| compound | space group | case | theory | remark | result | measured |
|---|---|---|---|---|---|---|
| AlCuP2S6 | R3, no. 146 | - | HSE06 hybrid DFT | - | theoretical least direct gap 3.36 eV | - |
| As2Se3 | C2/m, no. 12 | - | r2SCAN+rVV10 | - | shear modulus 20 GPa; Young's modulus 49 GPa | As2Se3 (amorphous): shear modulus 7.1 GPa (ultrasonic sound velocity); As2Se3 (amorphous, glass): Young's modulus 18.3 GPa |
| SnTi2C MAX phase | - | - | r2SCAN, harmonic | - | top of the phonon spectrum by r2SCAN 621 cm⁻¹; lowest phonon among the waves that double the cell (negative if imaginary) by r2SCAN 46 cm⁻¹; ratio of the lowest phonon gap's upper edge to its lower (1 if there is no gap) by r2SCAN 1.54; harmonic heat capacity per volume at 298 K by r2SCAN 2.264 MJ/(m³·K) | - |
| Rb2Sb3Te6 | C2/m | (110) surface | r2SCAN+rVV10 | - | surface energy 0.27 J/m² | - |
| MgCaLiSiN3 | C2/m, no. 12 | - | Meep, on r2SCAN with the gap of HSE06 | - | efficiency of a flat lens's zone at 532 nm 31.6 % | - |
| α-SnS | Pnma | - | HSE06 with spin-orbit coupling | - | theoretical band gap 1.16 eV | band gap 1.01 eV (powder, diffuse reflectance spectroscopy) |
| tetragonal trirutile Ta2CrO6 | - | - | r2SCAN meta-GGA | - | shear modulus 112 GPa; Young's modulus 287 GPa | - |
| Mg3Fe2O7 | Cmc21 | - | r2SCAN+U | - | magnetic moment 0.00 μB per atom | - |
| Zr2Zn intermetallic | I4/mmm, no. 139 | (116) slab | r2SCAN meta-GGA | - | work function 3.48 eV | - |
| BaSn2P2 (barium tin phosphide) | R-3m, no. 166 | - | r2SCAN meta-GGA | - | hole mass in the lightest direction 0.32 mₑ; hole mass in the heaviest direction 0.35 mₑ; density-of-states mass of the holes 0.29 mₑ; holes' distance to the next band at their edge 2.00 eV; holes' least distance to the next band, among the states near their edge 1.87 eV; distance from the holes' edge to the other spin's 0.00 eV | - |
| stannite CdCu2SiTe4 | I-42m, no. 121 | - | HSE06 hybrid DFT | - | theoretical least direct gap 1.32 eV; theoretical band gap with spin-orbit coupling 1.10 eV; density 5.72 g/cm³; energy above competing phases -12 meV/atom | density 5.8811 g/cm³ (tetragonal, calculated from X-ray cell) |
| Zn4O9As2 | P21/c, no. 14 | - | r2SCANh | without LO-TO splitting | highest zone-center phonon 930 cm⁻¹ | - |